Computed values

With SevenNet-l3i5 (machine-learned potential), we obtain for O4SnZn3 (C2/m, no. 12) a cell volume per atom of 12.4 Å^3/atom.
With SevenNet-l3i5 (machine-learned potential), we obtain for PbSe2Zn (R-3m, no. 166) a cell volume per atom of 24.2 Å^3/atom.
With MACE-MPA-0 (machine-learned potential), we obtain for La2Na2O3Se (Imm2, no. 44) a cell volume per atom of 22.2 Å^3/atom.
With DFT (PBEsol), we obtain for 4H-SZn (P6_3mc, no. 186) a cell volume per atom of 19.2 Å^3/atom. When it is measured, the volume is 19.81 Å³/atom (4-layer polytype, diffraction).
Calculations on Al7Co4Ir (Pmmm, no. 47) with PET-OMat-S (machine-learned potential) yield a cell volume per atom of 14.9 Å^3/atom.
Calculations on Al2PSb (R3m, no. 160) (at 2 gigapascals) with DFT-LDA yield a cell volume per atom of 23.3 Å^3/atom.
With DFT (PBEsol), we obtain for AlInSb2 (R3m, no. 160) (at 8 gigapascals) a cell volume per atom of 28.1 Å^3/atom.
Calculations on Sn3S4Se2 (Cm) (-0.75% biaxial strain in the (001) plane) with r²SCAN+D3(BJ) yield a cell volume per atom of 23.8 Å^3/atom.
Calculations on AgCd (Pm-3m) with DFT (r2SCAN) yield a cell volume per atom of 18.7 Å^3/atom. Experimentally, it has a volume of 18.46 Å³/atom (diffraction).
Calculations on Mg2O3Zn (Immm, no. 71) (-0.8% isotropic strain within the (010) plane) with rigid-ion Morse (force field) yield a cell volume per atom of 9.3 Å^3/atom.
Calculations on AsNa3S4 (P-42_1c, no. 114) (at 3 gigapascals) with DFT-LDA yield a cell volume per atom of 18.7 Å^3/atom.
Calculations on InLi2Pd (F-43m, no. 216) (+2% uniaxial strain parallel to [111]) with revPBE yield a cell volume per atom of 17.1 Å^3/atom.
With DFT (PBE), we obtain for In2GaAsSb2 (Imm2) (+2.25% uniaxial strain along [010]) a cell volume per atom of 32.3 Å^3/atom.
With DFT (PBE), we obtain for hexagonal Gd2O3 (P-3m1) a cell volume per atom of 14.5 Å^3/atom. When Gd2O3 (Ia-3) is measured, the volume is 15.70 Å³/atom (diffraction).
Calculations on S2Se2TeZn5 (I-4m2, no. 119) (+3% uniaxial strain parallel to [001]) with Stillinger-Weber (force field) yield a cell volume per atom of 23.1 Å^3/atom.
With PET-OMat-S (machine-learned potential), we obtain for delafossite AgO2Sc (R-3m, no. 166) a cell volume per atom of 14.2 Å^3/atom.
With DFT-LDA, we obtain for zeta′-Au5Sn (-0.8% isotropic strain within the (10-10) plane) a cell volume per atom of 17.3 Å^3/atom. In the lab, unstrained Au5Sn (R32) shows a volume of 17.88 Å³/atom (diffraction).
With DFT (PBEsol), we obtain for MgCd2HgTe4 (Pm) (-2.25% uniaxial strain along [010]) a cell volume per atom of 33.8 Å^3/atom.
Calculations on HfSi8Ti7 (Pm, no. 6) with DFT (PBEsol) yield a cell volume per atom of 14.9 Å^3/atom.
Calculations on O7ScSi2Y (C2, no. 5) with SevenNet-l3i5 (machine-learned potential) yield a cell volume per atom of 12.5 Å^3/atom.
Calculations on As3In4P (P-43m, no. 215) with PET-OMAD-S (machine-learned potential) yield a cell volume per atom of 27.5 Å^3/atom.
With MACE-MPA-0 (machine-learned potential), we obtain for BInSb2 (P3m1, no. 156) (-0.8% isotropic strain within the (11-20) plane) a cell volume per atom of 26.1 Å^3/atom.
Calculations on CdS2Zn (P6_3mc, no. 186) with DFT (PBEsol) yield a cell volume per atom of 21.9 Å^3/atom.
Calculations on Ge3Hf3N8 (R3, no. 146) with DFT (PBEsol) yield a cell volume per atom of 12.3 Å^3/atom.